* ScClF2 (space group P4/mmm): r2SCAN D_calc 2.44 g/cm3, energy above the convex hull of competing phases 28 meV per atom, E_coh 5.40 eV/atom
* EuLiS2 (space group R-3m): the Hubbard-I limit (on PBEsol, with multiplets scaled to measurement) valency of the f-element ion within the Hubbard-I approximation 3, energy to transfer an electron from the valence band to the f shell (Hubbard-I) 1.5 eV
* BiPbSbTe4 (space group R3m): r2SCAN D_calc 7.11 g/cm3, energy above the convex hull of competing phases 5 meV per atom, E_coh 2.67 eV/atom
* WI2Cl2 (space group C2/m): r²SCAN+U+rVV10 D_calc 5.53 g/cm3, energy above the convex hull of competing phases 65 meV per atom
* NbTlOBr4 (space group P4): r²SCAN+rVV10 net magnetization 0.00 μ_B/atom
* Rb2SiCl6 (space group Fm-3m): r2SCAN r2SCAN electronic dielectric constant 2.77
* RbZn4SbAs2 (space group P4/mmm): r2SCAN cell volume per atom 23.8 Å³/atom
* Pt3Ir3Na2B4 (space group P6/mmm): r2SCAN net magnetization 0.00 μ_B/atom
* FeCa2O4 (space group Pbca): r²SCAN+U fit to orders paramagnetic Curie temperature θ_p by total-energy mapping of magnetic orders 556 K
* GaAuLa (space group P-6m2): r2SCAN net magnetization 0.00 μ_B/atom
* Cu2KTe2 (space group I4/mmm): r²SCAN+rVV10 D_calc 5.58 g/cm3, energy above the convex hull of competing phases -16 meV per atom, E_coh 3.33 eV/atom, Fermi-level density of states 0.33 per eV per atom
* BaNi2P2 (space group I4/mmm): r²SCAN+rVV10 cell volume per atom 18.1 Å³/atom
* WCsCl6 (space group C2/c): r²SCAN+U cell volume per atom 29.8 Å³/atom; vs lab value: volume 28.68 Å³/atom (diffraction)
* elpasolite LuNaCs2F6: r2SCAN D_calc 5.31 g/cm3, energy above the convex hull of competing phases -29 meV per atom, E_coh 4.77 eV/atom
* K2GeO2F2 (space group I4/mmm): r²SCAN+rVV10 calculated band gap 1.20 eV
* Ga2TlF7 (space group I4/mmm): r2SCAN E_f -2.53 eV/atom